First-principles data

## ordered In0.5Ga0.5N (Pna2_1)
r²SCAN results
ρ: 6.63 g/cm³
E_hull (compound itself excluded from the hull): 16 meV/atom
cohesive energy: 4.06 eV/atom

## Ru3Ge4As3 (Im-3m), (211) face
r²SCAN results
γ_surf: 1.10 J m-2

## LiIr (P-6m2)
GGA-PBEsol results
modulus of rigidity (G): 70 GPa
elastic modulus: 182 GPa

## Ti3Sn2O8 (R-3m)
r²SCAN results
formation energy per atom: -2.67 eV/atom

## BaSr2Hf6N9 (P-31m), wavelength: 633, thickness: 10
GGA-PBEsol results
redness (a*): -6
b* value: -21
chroma C*: 22
planar-surface α_s: 51 %
visible light transmittance of a film 10 nm thick: 81 %
hyperbolic window width ΔE: 0.00 eV

## beryllium arsenide (P4_2/nmc), temperature: 900, bands: hse06, carriers: holes, doping: 19
phonons at Γ and the response to a field (r²SCAN) results
AMSET input static dielectric constant ε_0: 15.8
effective polar optical phonon energy: 57 meV

## Ta2CN (R3m)
r²SCAN results
formation energy per atom: -0.89 eV/atom

## Ag3Au5S4 (R-3m)
r²SCAN results
modulus of rigidity (G): 9 GPa
elastic modulus: 24 GPa

## V2CAs MAX phase
r²SCAN results
ρ: 6.66 g/cm³
E_hull (compound itself excluded from the hull): 12 meV/atom
cohesive energy: 5.58 eV/atom
N(E_F): 0.59 per eV per atom
measured: density = 6.63 g/cm³ (theoretical density from lattice parameters)

## Sr2La2MgO4(O2)2 (C2/c)
r²SCAN results
cell volume per atom: 14.2 A^3/atom

## Li2SiSb (P4/mmm)
r²SCAN results
ρ: 3.84 g/cm³
E_hull (compound itself excluded from the hull): 262 meV/atom
cohesive energy: 2.83 eV/atom
N(E_F): 0.28 per eV per atom

## SrB6O4N4 (C2/c), temperature: 300, mass of: Sr, mass: 137.3
Boltzmann equation in r²SCAN, with Sr's mass set to 137.3 results
κ_l,avg (300 K, BTE, r2SCAN, mass of one element modified): 9.05 W/m-K
r2SCAN Boltzmann-transport lattice thermal conductivity κ_l along the best-conducting direction at 300 K after mass substitution on one element: 18.77 W/m-K
smallest principal component of the lattice thermal conductivity tensor at 300 K from the Boltzmann transport equation with r²SCAN and a modified mass for one element: 2.59 W/m-K
κ_L,max/κ_L,min at 300 K (r²SCAN, BTE, mass of one element modified): 7.24
κ_lat (avg., isotopically pure, 300 K, r2SCAN-BTE, mass of one element modified): 11.19 W/m-K
r²SCAN BTE mode-averaged phonon linewidth normalized by frequency at 300 K with mass substitution on one element: 1.72 %

## nickel oxyhydroxide (Pnma)
r²SCAN+U results
formation energy per atom: -1.01 eV/atom
measured: NiO(OH) (phase not stated): formation enthalpy = -391.2 kJ/mol (298 K)

## AcTe (Pm-3m)
r²SCAN results
ρ: 8.63 g/cm³
E_hull (compound itself excluded from the hull): 124 meV/atom
cohesive energy: 4.53 eV/atom
N(E_F): 0.41 per eV per atom

## NbSe4 (P4/mcc)
r²SCAN results
cell volume per atom: 22.8 A^3/atom

## K4ZnGa12P10 (I-43m), temperature: 900, bands: hse06, carriers: electrons, doping: 19
phonons at Γ and the response to a field (r²SCAN) results
AMSET input static dielectric constant ε_0: 14.8
effective polar optical phonon energy: 27 meV

## CaCoN (P4_2/mmc), temperature: 300
HSE results
4ph share of the total scattering rate of heat-carrying phonons at 300 K (HSE06 phonon BTE): 8.3 %
mean free path above which phonons carry half of the heat at 300 K (Boltzmann transport, HSE06): 20.7 nm

## BaMg3Ag2 (P6/mmm)
r²SCAN results
formation energy per atom: -0.20 eV/atom

## Mn2NTe (Cmcm), double counting: fixed, bands: r2scan, kelvin: 600, wavelength: 5000
r²SCAN+DMFT at 600 K with no U on the anions and a fixed double counting results
energy gap of the paramagnetic phase in the DMFT optical-response calculation: 0.0 eV
R(5000 nm) from DMFT: 70 %
α(5000 nm) from DMFT: 15.1 per μm
optical spectral weight ratio SW_DMFT/SW_band (0.5 eV cutoff): 66 %
solar absorptance α_s of a planar surface (DMFT): 54 %
DMFT luminous transmittance of a 10 nm thick metallic film: 37 %

## Zr2CuGa3 (Cm)
r²SCAN results
ρ_el-ph (T = 300 K, lowest-resistivity direction): 21.17 μΩ-cm

## CdSnN2 (R-3m)
r²SCAN+rVV10 results
cell volume per atom: 12.6 A^3/atom

## CsTlNi2Cr3O12 (P213)
r²SCAN+U results
ρ: 4.80 g/cm³
E_hull (compound itself excluded from the hull): -6 meV/atom

## Yb2Cu3Zn8Al6 (R-3m)
r²SCAN results
theoretical E_g: 0.00 eV

## Zr4VSi3 (I4/mcm)
r²SCAN results
ρ: 5.73 g/cm³
cohesive energy: 6.00 eV/atom
N(E_F): 0.58 per eV per atom

## ZnTaNbO6 (Pbcn)
HSE results
theoretical E_g: 4.56 eV

## Pd5CdAs (P4/mmm)
r²SCAN results
formation energy per atom: -0.42 eV/atom

## mercurous molybdate (P2/c)
r²SCAN results
bulk elastic modulus: 33 GPa

## BiTaSe2 (P-6m2)
r²SCAN+rVV10, from the Fermi surface results
direction-averaged plasma frequency: 4.94 eV

## vanadium(II) fluoride (Pnma)
r²SCAN+U results
ρ: 3.85 g/cm³
E_hull (compound itself excluded from the hull): 55 meV/atom
measured: VF2 (tetragonal, P42/mnm): density = 3960 kg/m³, or 3.96 g/cm³

## Li4La5Se7 (P-3m1)
r²SCAN+rVV10 results
formation energy per atom: -1.94 eV/atom

## Na2PdH4 (I4/mmm)
r²SCAN results
ρ: 2.89 g/cm³
E_hull (compound itself excluded from the hull): -20 meV/atom
cohesive energy: 2.55 eV/atom

## SnMo6S8 Chevrel phase
r²SCAN results
cell volume per atom: 18.9 A^3/atom
measured: volume = 18.39 Å³/atom (diffraction)